HSE06@PBE predicts that GeO2 in C2221 (+2% biaxial strain in the (001) plane, other dimensions held) has a theoretical band gap of 5.29 eV. In experiments on unstrained GeO2 (rutile, P42/mnm), the band gap is 4.68 eV (10 K, optical absorption).
DFT-r2SCAN predicts that Cs2SrMn2F8 in R-3m has a net moment of 0.77 μB per atom.
DFT-HSE06 predicts that InSbS3 in Cm (under 0.5 GPa pressure) has a theoretical smallest direct gap of 2.098 eV.
DFT-PBE predicts that calcite-type ScBO3 in R-3c has a mean electron mass of 1.55 electron masses.
PBEsol0 predicts that Ge4SSeTe2 in C2/m (at 3 GPa) (remark: doubtful: the run may have ended in a false, metastable or unconverged electronic or spin state) has a theoretical band gap of 0.25 eV.
r2SCAN+D3(BJ) predicts that MgSnO2 in P4mm (at 2 GPa) has a theoretical smallest direct gap of 2.408 eV.
rev-vdW-DF2 predicts that ordered NbS0.5Se0.5Te in P3m1 (with the lattice vectors of Re2SSeTe2) has a density of states within about 0.2 eV of the Fermi level of 1.168 states/eV per atom.
DFT-PBEsol gives TiPt7Si5Ge3 in Pm (+2.25% [100] uniaxial strain) a mean transverse strain of -0.802 %.
HSE06@PBE gives alpha-B2O3 in P3121 a theoretical smallest direct gap of 8.797 eV.
DFT-PBE gives InSn5 in F222 ((001) plane strained biaxially by -1%) a density of states within about 0.2 eV of the Fermi level of 0.508 states/eV per atom, an energy relative to the unstrained cell of 1.476 meV/atom and a mean in-plane stress, positive in tension of -0.824 GPa.
DFT-PBE gives ordered Na0.5Li0.5Ta0.5Nb0.5O3 in R3 ((10-10) plane strained biaxially by +1%) a lattice constant c of 14.07 Å, a density of 5.601 g/cm³, a mean distance to the nearest neighbour of 1.978 Å, a shortest distance from Ta to its first shell of neighbours of 1.905 Å, a longest distance from Ta to its first shell of neighbours of 2.145 Å and a strain normal to the (10-10) plane of -0.570 %.
MACE-MPA-0 (machine-learned potential) gives wurtzite AlN in P63mc a shear modulus (Hill average) of 107.5 GPa, a Young's modulus (Hill average) of 267.8 GPa, an elastic constant C11 of 360.7 GPa, an elastic constant C12 of 133.0 GPa, an elastic constant C13 of 90.21 GPa and an elastic constant C33 of 262.5 GPa. In the lab, AlN (P63mc) shows a shear modulus of 135 GPa (isotropic average of measured elastic constants), a Young's modulus of 350 GPa (hexagonal, ceramic, approximate), a C11 of 402.5 GPa (wurtzite), a C12 of 140 GPa (wurtzite, 300 K), a C13 of 99 GPa and a C33 of 395 GPa (hexagonal, single crystal, 298 K).